DFT results

r2SCAN+rVV10 run on InI (space group No. 63) finished: energy of formation = -0.52 eV per atom [observed: formation enthalpy -116.3 kJ/mol (298 K)]
MS2 run on C15 Ir2Nd finished: energy of formation = -0.66 eV per atom [observed: formation enthalpy -203 kJ/mol (give or take 0.016, by direct synthesis calorimetry)]
BEEF-vdW run on NbSe3 (space group No. 11) finished: energy of formation = -0.64 eV per atom
DFT (LDA) run on CsH2PO4 (space group No. 11) finished: energy of formation = -2.15 eV per atom [observed: formation enthalpy -374 kcal/mol (298 K)]
vdW-DF2 run on red bronze KMo3O9 (space group C2/m) finished: energy of formation = -2.33 eV per atom
HSEsol run on mullite-type Mn2BiO5 finished: energy of formation = -1.72 eV per atom
PET-MAD (a learned potential that was trained on r2SCAN), at its own relaxed structure and not DFT's run on 1T-ZrS2 (space group P-3m1) finished: energy of formation = -1.80 eV per atom [observed: formation enthalpy -135.3 kcal/mol (298 K)]
DFT (r2SCAN) run on Pb3Zr5 (space group No. 193) finished: energy of formation = -0.36 eV per atom [observed: formation enthalpy -404 kJ/mol (give or take 0.032, by direct synthesis calorimetry)]